Computed values

formula & symmetry & case & theory & remark & result & experimental value \\
\hline
CoGaGe(110) surface & F-43m, #216 & slab thickness = 7.9 Å & BEEF-vdW & - & density of states within about 0.2 eV of the Fermi level 0.717 states/eV per atom & - \\
Ti3Ta4NbC4 & P3m1, #156 & - & optB86b-vdW & - & density of states within about 0.4 eV of the Fermi level 0.679 states/eV per atom & - \\
vanadium diselenide (VSe2) & P6_3/mmc, #194 & - & rVV10 & - & density of states within about 0.4 eV of the Fermi level 0.568 states/eV per atom; spin polarisation near the Fermi level -3.64 %; largest spin moment on one atom 0.909 μB & - \\
Pt4Cu3Al3 & P3m1, #156 & - & DFT (r2SCAN) & - & volume 15 Å³/atom & - \\
Mg4IrCu & P4/mmm, #123 & neutral Mg-on-Cu antisite defect (MgCu), 24-atom cell, chemical potentials of the pure elements & MACE-MPA-0 (machine-learned potential) & - & formation energy 0.7 eV & - \\
Pd4Au(001) surface & Immm, #71 & slab thickness = 13.9 Å & hybrid DFT (HSE06) & - & density of states within about 0.2 eV of the Fermi level 0.962 states/eV per atom & - \\
MgPb2S3(10-10) surface & P-3m1, #164 & slab thickness = 13.8 Å & DFT-LDA & - & ionization potential 5.0 eV & - \\
Fe16InGa & C2/m & - & hybrid DFT (HSE06) & - & theoretical band gap 0.0 eV & - \\
SrAg2GaSn & I4mm, #107 & - & hybrid DFT (HSE06) & - & density of states within about 0.4 eV of the Fermi level 0.365 states/eV per atom & - \\
PtAu3 & Pmm2, #25 & - & AM05 & - & density of states within about 0.4 eV of the Fermi level 0.451 states/eV per atom & - \\
Li6TaBiO8 & Fmm2, #42 & - & DFT (r2SCAN) & - & formation energy -2.2 eV/atom & - \\
PdNi6(11-20) surface & R-3m, #166 & slab thickness = 6.3 Å & MACE-MPA-0 (machine-learned potential) & - & surface energy 2.4 J/m2 & - \\
RhGaSb & F-43m, #216 & Al-on-Sb substitution (AlSb), substitution level 1/8 & DFT (r2SCAN) & - & density of states within about 0.4 eV of the Fermi level 0.433 states/eV per atom & - \\
Cr4N & Fdd2, #43 & - & OFR2 & - & density of states within about 0.2 eV of the Fermi level 1.038 states/eV per atom & - \\
La2Au4Ga3Al & C222, #21 & Ag-on-Au substitution (AgAu) (site 2 of 3), substitution level 1/12 & MACE-MPA-0 (machine-learned potential) & - & substitution energy 0.6 eV & - \\
LiSrBi & Pnma, #62 & Na-on-Sr substitution (NaSr), substitution level 1/8 & r2SCAN+D3(BJ) & - & substitution energy 1.7 eV & - \\
ferroelectric LiNbO3 & R3c & Se substituting for O, 1 in 24 & DFT (r2SCAN) & - & theoretical widest gap near the Fermi level 1.972 eV; theoretical gap between filled and empty levels 1.972 eV & undoped LiNbO3 (R3c): optical gap 3.91 eV (UV absorption edge at an absorption coefficient of 20 cm-1) \\
FeCo4Ni8(100) surface & C2/m, #12 & slab thickness = 7.8 Å & DFT (PBEsol) & - & magnetic moment 1.2 μB/atom & - \\
TiPtTe4 & P-3m1 & Bi substituting for Pt, 1 in 4 & rVV10 & - & substitution energy 1.9 eV & - \\
Mg2HgZnTe4 & P3m1, #156 & - & HSEsol & - & theoretical band gap 1.3 eV & - \\
Co2PtNi3Al6 & - & (100)-cut slab, film thickness ca. 12 Å, Miller indices {102} in the underlying tetragonal lattice, Ir substitution at the outermost Co positions & DFT (PBEsol) & - & density of states within about 0.2 eV of the Fermi level 0.442 states/eV per atom; spin polarisation near the Fermi level 5.57 %; largest spin moment on one atom 0.424 μB & - \\
MgZnSe2 & Pmc2_1, #26 & As-on-Se substitution (AsSe) (site 2 of 2), substitution level 1/16 & DD-RSH-CAM & - & theoretical gap between filled and empty levels 1.734 eV; net spin moment of the cell 1 μB; largest spin moment on one atom 0.348 μB & - \\
rubidium aluminate (RbAlO2) & I-42d, #122 & (110) facet, slab thickness = 15.8 Å & WC & - & electron affinity 1.3 eV & - \\
InGa3 & I4/mmm & - & DFT (PBEsol) & - & bulk modulus 55 GPa & - \\
RhPt(110) surface & P4/nmm, #129 & slab thickness = 7.7 Å & DFT (PBEsol) & - & surface energy 2.6 J/m2 & - \\
Ta5Nb2C7 & R-3m, #166 & Cl-on-C substitution (ClC) (site 3 of 4), x_Cl = 14.3% & DFT (PBEsol) & - & density of states within about 0.4 eV of the Fermi level 0.323 states/eV per atom & - \\
Sn3Ge2S5Se5 & Cm & sheet, 2 layers & PBEsol+D3(BJ) & doubtful & ionization potential 5.6 eV & - \\
In4Al2P3As3 & Cm, #8 & - & HSE12s+SOC & - & theoretical band gap 1.3 eV & - \\
In3PAs2(10-10) surface & P-3m1, #164 & slab thickness = 3.4 Å & DFT (r2SCAN) & - & mean distance to the nearest neighbour 2.564 Å; distance between the film's outermost nuclei 3.062 Å; shortest distance between two atoms 2.523 Å & - \\
ZrCl2I2 & P2/c & Se substituting for Cl, 1 in 12 & rVV10 & - & substitution energy 2.4 eV & - \\
WIr2Rh & Amm2, #38 & Au-on-Ir substitution (AuIr) (site 2 of 3), substitution level 1/16 & DFT (r2SCAN) & - & lattice constant a 4.395 Å; lattice constant b 5.505 Å; lattice constant c 9.521 Å; mean distance from the doped site to its 12 nearest neighbours 2.765 Å; change in volume per atom 0.613 % & - \\
Al2PAs & P3m1, #156 & neutral native As interstitial (As_i), supercell size: 64 atoms & TASK & doubtful & net spin moment of the cell 0.123 μB; largest spin moment on one atom 0.020 μB & - \\